DFT results

Task: estimate the r2SCAN meta-GGA result for monoclinic Na3Mg2IrO6 (C2/m).
Answer: maximum integrated spin magnetization within an atomic sphere 0.87 μ_B

Q: What does r2SCAN meta-GGA give for tetragonal FeNiAl2 (P4/mmm)?
A: The maximum integrated spin magnetization within an atomic sphere is 1.75 μ_B.

Task: estimate the r2SCAN meta-GGA result for Sc6ZnAl3 (P21/m).
Answer: maximum integrated spin magnetization within an atomic sphere 0.27 μ_B

Q: What does r2SCAN meta-GGA give for trigonal V6CrAl2 (P-3m1)?
A: The maximum integrated spin magnetization within an atomic sphere is 1.36 μ_B.

Q: What does r2SCAN meta-GGA give for orthorhombic MgMn6Ge6 (Immm)?
A: The maximum integrated spin magnetization within an atomic sphere is 3.19 μ_B and the energy difference E_non-AM − E_AM between the most stable non-altermagnetic and altermagnetic orders is -131 meV per magnetic atom.
Experiment gives MgMn6Ge6 (P6/mmm) an ordered moment of 2.02 μB (for Mn, 1.4 K, neutron powder diffraction).

Task: estimate the r2SCAN meta-GGA result for MnPd2Cu5 (Pbam).
Answer: maximum integrated spin magnetization within an atomic sphere 4.03 μ_B, mean spin-splitting energy over the uppermost 1 eV of the occupied bands 0.037 eV, average spin splitting within 1 eV above the conduction band minimum 0.077 eV and energy difference E_non-AM − E_AM between the most stable non-altermagnetic and altermagnetic orders 13 meV per magnetic atom

Task: estimate the r2SCAN+rVV10 result for monoclinic Tl3NpSn2S6 (C2/m).
Answer: maximum integrated spin magnetization within an atomic sphere 2.93 μ_B

Q: What does r2SCAN+rVV10 give for monoclinic Cs2Y2NpS6 (C2/m)?
A: The maximum integrated spin magnetization within an atomic sphere is 2.94 μ_B.

Q: What does r2SCAN+U give for triclinic FeP3O9 (P-1)?
A: The maximum integrated spin magnetization within an atomic sphere is 4.02 μ_B.

Task: estimate the r2SCAN+U+rVV10 result for monoclinic Tl2MnCl4 (P21/m).
Answer: maximum integrated spin magnetization within an atomic sphere 4.28 μ_B

Task: estimate the r2SCAN+U+rVV10 result for triclinic AgMoCl6 (P-1).
Answer: maximum integrated spin magnetization within an atomic sphere 1.40 μ_B

Q: What does r2SCAN meta-GGA give for Ba3Gd2MoO9 (C2/c)?
A: The maximum integrated spin magnetization within an atomic sphere is 6.80 μ_B, the mean spin-splitting energy over the uppermost 1 eV of the occupied bands is 0.022 eV, the average spin splitting within 1 eV above the conduction band minimum is 0.003 eV and the energy difference E_non-AM − E_AM between the most stable non-altermagnetic and altermagnetic orders is 0.0 meV per magnetic atom.

Q: What does r2SCAN meta-GGA give for tetragonal RaLaMgRuO6 (I-4)?
A: The maximum integrated spin magnetization within an atomic sphere is 1.53 μ_B.

Q: What does r2SCAN+U give for monoclinic Sr2TiVO6 (C2/m)?
A: The maximum integrated spin magnetization within an atomic sphere is 0.77 μ_B.

Task: estimate the r2SCAN meta-GGA result for orthorhombic Ti6TaIn5 (Cmmm).
Answer: maximum integrated spin magnetization within an atomic sphere 0.68 μ_B and energy difference E_non-AM − E_AM between the most stable non-altermagnetic and altermagnetic orders -7.7 meV per magnetic atom

Q: What does r2SCAN meta-GGA give for tetragonal NbV2Sn (P4/mmm)?
A: The maximum integrated spin magnetization within an atomic sphere is 1.72 μ_B.